Calculated properties

| Formula | Space group | System | measured | Functional | Remark | Result |
|---|---|---|---|---|---|---|
| chromium tetraphosphide (CrP<sub>4</sub>) | - | slab cut parallel to the (001) plane, ≈11-Å-thick layer | - | LDA | - | computed bandgap 0.00 eV |
| ScWO<sub>4</sub>(010) slab | Cmmm, orthorhombic | slab thickness = 3.5 Å | - | r2SCAN | - | work function Φ 3.56 eV |
| Sr<sub>9</sub>In<sub>3</sub>O<sub>2</sub> | P-3m1, trigonal | point defect Ca<sub>Sr</sub> (12-fold site), 1/18 substitution | - | rev-vdW-DF2 | doubtful: it includes the strain energy of another functional's geometry | energy of substitution -0.13 eV |
| FeNi<sub>5</sub>As | P4/mmm, tetragonal | - | - | PBEsol | - | computed bandgap 0.00 eV |
| fluorite-type radium fluoride(110) slab | - | slab thickness = 9.0 Å | - | TASK | doubtful: the result may have an error that comes from the set-up or the analysis | computed bandgap 6.54 eV |
| Sc<sub>4</sub>RhNi<sub>2</sub>(0001) slab | R-3m, rhombohedral | slab thickness = 14.4 Å | - | LDA | - | DOS near E<sub>F</sub> (about ±0.2 eV) 0.637 states/eV per atom |
| SnGe3 | Cm | In substituting for Ge (site 10 of 12), 1 in 36 | - | r2SCAN | - | DOS near E<sub>F</sub> (about ±0.4 eV) 0.102 states/eV per atom |
| Ag<sub>3</sub>In | Pmmn, orthorhombic | - | Ag3In (Pm-3m): volume 17.79 Å³/atom (diffraction) | PET-MAD-S 1.6 (machine-learned potential) | - | V/N 18.3 Å³/atom |
| ZnN6 | P1 | boron replacing zinc, sublattice concentration 1/4 | - | HSE06 | - | a-axis lattice constant 5.369 Å; lattice parameter b 5.904 Å; lattice parameter c 7.281 Å; avg. dopant–NN distance (4 neighbors) 1.559 Å; relative change in volume per atom -8.845 % |
| YAgSSe | P21 | - | - | optPBE-vdW | - | hole effective mass (harmonic mean over directions) 0.546 m_e; shear modulus (VRH average) 27.88 GPa; VRH-averaged elastic modulus E 72.29 GPa; Hill-averaged Poisson ratio 0.296; longitudinal sound speed in the polycrystalline material 4.220 km/s |
| Ta<sub>4</sub>Mo(101) slab | I4/mmm, tetragonal | slab thickness = 9.5 Å | - | PBEsol | - | DOS near E<sub>F</sub> (about ±0.2 eV) 1.035 states/eV per atom |
| 2H-tungsten ditelluride | - | point defect Sb<sub>Te</sub>, 1/16 substitution | - | LDA | doubtful: it includes the strain energy of another functional's geometry | energy of substitution 1.14 eV |